[WC] Nb3TaO8 (C222, No. 21): formation energy = -2.78 eV per atom
[MACE-MPA-0 (machine-learned potential)] LiLaIn6 (P4/mmm, No. 123): formation energy = -0.31 eV per atom
[PBEsol] Ge2As2STe4 (Cm, No. 8): formation energy = -0.02 eV per atom
[PBEsol] CdCuO2 (P-4m2): formation energy = -0.78 eV per atom
[r²SCAN] Mn2AuPd (Pmmm, No. 47): formation energy = -0.42 eV per atom
[PBE] Sn3N4 (P31c) (remark: doubtful: it includes the strain energy of another functional's geometry): formation energy = 0.36 eV per atom
[PET-OMat-S (machine-learned potential)] TiAg (P4/nmm, No. 129): formation energy = -0.05 eV per atom; vs experiment: formation enthalpy = -3.199 kJ/mol (powder, direct synthesis calorimetry)
[SevenNet-l3i5 (machine-learned potential)] NaAg (Fd-3m): formation energy = -0.05 eV per atom
[PBEsol] CdBeSeTe (P3m1) (remark: doubtful: it includes the strain energy of another functional's geometry): formation energy = -0.38 eV per atom
[r²SCAN] Zn4SeTe3 (P-4m2, No. 115): formation energy = -0.62 eV per atom
[PET-OMat-S (machine-learned potential)] Y2CoAg (P4/mmm, No. 123): formation energy = -0.26 eV per atom
[PET-OMat-S (machine-learned potential)] Rb2WBr6 (Fm-3m, No. 225): formation energy = -1.21 eV per atom; vs experiment: formation enthalpy = -1106 kJ/mol (single crystal, 298 K)